{"formula": "GeSiB5", "sg": "C2", "xc": "DFT (PBEsol)", "volume [Å³/atom]": 11}
{"formula": "Zn7Al22O40 (zinc aluminum oxide)", "sg": "C2", "xc": "r2SCAN meta-GGA", "volume [Å³/atom]": 9}
{"formula": "AlTe (aluminum telluride)", "sg": "P-6m2", "xc": "HSE06+D3", "volume [Å³/atom]": 29}
{"formula": "Sc2SiO5", "sg": "C2/c", "xc": "HSE06 hybrid DFT", "volume [Å³/atom]": 12}
{"formula": "Sr2InAlO5 (strontium indium aluminum oxide)", "sg": "Ima2", "xc": "r2SCAN meta-GGA", "volume [Å³/atom]": 14}
{"formula": "VCoAs (vanadium cobalt arsenide)", "sg": "F-43m", "xc": "r2SCAN meta-GGA", "volume [Å³/atom]": 14}
{"formula": "YMnWO6 (yttrium manganese tungsten oxide)", "sg": "Pna21", "xc": "r2SCAN meta-GGA", "volume [Å³/atom]": 12}
{"formula": "NiSn2", "sg": "Fm-3m", "xc": "r2SCAN meta-GGA", "volume [Å³/atom]": 20}
{"formula": "InTa2WSe6 (indium tantalum tungsten selenide)", "sg": "P-6", "xc": "r2SCAN meta-GGA", "volume [Å³/atom]": 25}
{"formula": "Sc3V11C12 (scandium vanadium carbide)", "sg": "Cm", "xc": "r2SCAN meta-GGA", "volume [Å³/atom]": 11}
{"formula": "Na2Mg3Zn3Be4Sc2Se14", "sg": "Pm", "xc": "HSEsol", "volume [Å³/atom]": 21}
{"formula": "(N2Se2S)(CF3SO3)", "sg": "P21/c", "xc": "r2SCAN+rVV10", "volume [Å³/atom]": 15, "measured": "volume = 15.96 Å³/atom (diffraction)"}
{"formula": "In7GaS8 (indium gallium sulfide)", "sg": "Pm", "xc": "r2SCAN+rVV10", "volume [Å³/atom]": 23}
{"formula": "CuMg2ScSe4 (copper magnesium scandium selenide)", "sg": "Cm", "xc": "r2SCAN meta-GGA", "volume [Å³/atom]": 23}
{"formula": "GeSiO4", "sg": "C2/c", "xc": "HSE06 hybrid DFT", "volume [Å³/atom]": 12}
{"formula": "LiSr3NH4", "sg": "I4/mcm", "xc": "r2SCAN meta-GGA", "volume [Å³/atom]": 15}